{"compound": "Cd2MgS2Se", "space_group": "No. 119", "method": "r²SCAN", "bulk modulus [GPa]": 58}
{"compound": "β-iron monoboride", "method": "HSE", "calculated band gap [eV]": 0.00, "experimental value": "band gap = 0 eV (a metal, no gap)"}
{"compound": "cinnabar-type HgSe", "space_group": "P3221", "method": "rVV10", "lowest optical phonon at the zone centre (negative if imaginary) [cm⁻¹]": 29.17}
{"compound": "cubic perovskite HgCsF3", "system": "-3.6% biaxial strain in the (111) plane, other dimensions held", "method": "r²SCAN", "energy relative to the unstrained cell [meV/atom]": 24.93, "mean in-plane stress, positive in tension [GPa]": -5.694}
{"compound": "BeCd2ZnSe4", "space_group": "R3m", "method": "r2SCAN+D3(BJ)", "remark": "doubtful: it includes the strain energy of another functional's geometry", "formation energy [eV/atom]": -0.72}
{"compound": "Al2B2AsP3", "space_group": "No. 6", "method": "r²SCAN", "lattice constant a [Å]": 5.830, "lattice constant b [Å]": 3.525, "lattice constant c [Å]": 6.364, "density [g/cm³]": 3.091, "mean distance to the nearest neighbour [Å]": 2.086, "β of the conventional cell [°]": 90.17}
{"compound": "Al4CdP4S", "space_group": "No. 160", "method": "r²SCAN", "formation energy [eV/atom]": -0.76}
{"compound": "In5N2As3", "space_group": "Imm2", "method": "MACE-MPA-0 (machine-learned potential)", "volume [Å³/atom]": 23.1}
{"compound": "MgCaSe2", "space_group": "No. 160", "method": "TASK", "mean electron effective mass [m_e]": 0.73}
{"compound": "AgK2SbO4", "space_group": "No. 82", "method": "vdW-DF3-opt2", "calculated band gap [eV]": 0.65}
{"compound": "Cu2V", "space_group": "No. 63", "method": "MACE-MPA-0 (machine-learned potential)", "bulk modulus [GPa]": 140}
{"compound": "Zr2Ta3CN4", "space_group": "No. 156", "system": "on the lattice of Ta3Nb2CN4", "method": "GGA-PBEsol", "remark": "doubtful", "resistivity from phonons at 300 K (along c) [μΩ cm]": 203.2}
{"compound": "Pb4STe3", "space_group": "C2/m", "method": "MACE-MPA-0 (machine-learned potential)", "volume [Å³/atom]": 33.3}
{"compound": "HgMg4S5", "space_group": "I-4m2", "method": "r2SCAN+D4", "static dielectric constant": 8.6}
{"compound": "TlAuYLi", "space_group": "No. 216", "method": "PET-OMat-S (machine-learned potential)", "formation energy [eV/atom]": -0.53}
{"compound": "ZnCuRhHf", "space_group": "No. 119", "method": "HSE", "volume [Å³/atom]": 15.0}
{"compound": "half-Heusler lithium zinc arsenide", "space_group": "No. 216", "system": "-2% uniaxial strain along [110]", "method": "GGA-PBEsol", "calculated band gap [eV]": 0.63, "experimental value": "unstrained LiZnAs (F-43m): band gap = 1.51 eV (300 K, optical absorption edge)"}
{"compound": "Sc2InS", "space_group": "R-3m", "method": "r²SCAN", "density of states within about 0.2 eV of the Fermi level [states/eV per atom]": 0.478, "mean Fermi velocity [10⁵ m/s]": 4.386, "Drude plasma energy (mean over directions) [eV]": 3.780, "Drude plasma energy (in the basal plane) [eV]": 4.075, "Drude plasma energy (along c) [eV]": 3.106, "resistivity times mean free path, ρλ (mean over directions) [10⁻¹⁶ Ω m²]": 17.30}
{"compound": "MgIn2Te4", "space_group": "P-42m", "method": "HSE", "calculated band gap [eV]": 1.61}
{"compound": "AlAgCOCl4", "space_group": "No. 2", "method": "rVV10", "remark": "doubtful", "hole mass (harmonic mean over directions) [m_e]": 3.867}
{"compound": "Sr2CoAuC", "space_group": "P4/mmm", "method": "r2SCAN-L", "formation energy [eV/atom]": -0.26}
{"compound": "Ti3Mg2", "space_group": "R-3m", "system": "-2.4% biaxial strain in the (0001) plane, other dimensions held", "method": "MACE-MPA-0 (machine-learned potential)", "remark": "without LO-TO splitting", "highest zone-center phonon frequency [cm-1]": 294}
{"compound": "Ni2SrP2", "space_group": "No. 139", "method": "DFT-LDA", "remark": "doubtful: it relaxed to a cell whose proportions differ from the given one's by over 8%", "volume [Å³/atom]": 15.4}
{"compound": "Al5As2P3", "space_group": "R3m", "method": "r²SCAN", "static dielectric constant": 9.8}
{"compound": "Mo2SSe2Te", "space_group": "No. 160", "system": "-2.4% biaxial strain in the (0001) plane", "method": "HSE06+D3(BJ)", "calculated band gap [eV]": 1.27}
{"compound": "SnCu2Mg2Sb", "space_group": "No. 115", "method": "GGA-PBEsol", "calculated band gap [eV]": 0.00}
{"compound": "TiGeO4", "space_group": "No. 65", "system": "-1.5% uniaxial strain along [001]", "method": "GGA-PBEsol", "remark": "without LO-TO splitting", "highest zone-center phonon frequency [cm-1]": 813}
{"compound": "A15-type V3Ge", "system": "-1% uniaxial strain along [001]", "method": "r²SCAN", "lowest optical phonon at the zone centre (negative if imaginary) [cm⁻¹]": 119.2}
{"compound": "ordered Ge0.4Si0.6", "space_group": "No. 166", "method": "PET-OMAD-S (machine-learned potential)", "formation energy [eV/atom]": 0.01}
{"compound": "Sc5LaN6", "space_group": "No. 164", "method": "HSE", "volume [Å³/atom]": 12.3}
{"compound": "Ga4AlN5", "space_group": "R3m", "method": "r²SCAN", "remark": "without LO-TO splitting", "highest zone-center phonon frequency [cm-1]": 795}
{"compound": "ordered InP0.4As0.6", "space_group": "No. 44", "method": "PET-OMat-S+D3(BJ) (machine-learned potential)", "lowest optical phonon at the zone centre (negative if imaginary) [cm⁻¹]": 44.95, "mean lattice thermal conductivity at 300 K [W/(m K)]": 24.87, "mean lattice thermal conductivity at 300 K with a single isotope of each element [W/(m K)]": 24.92}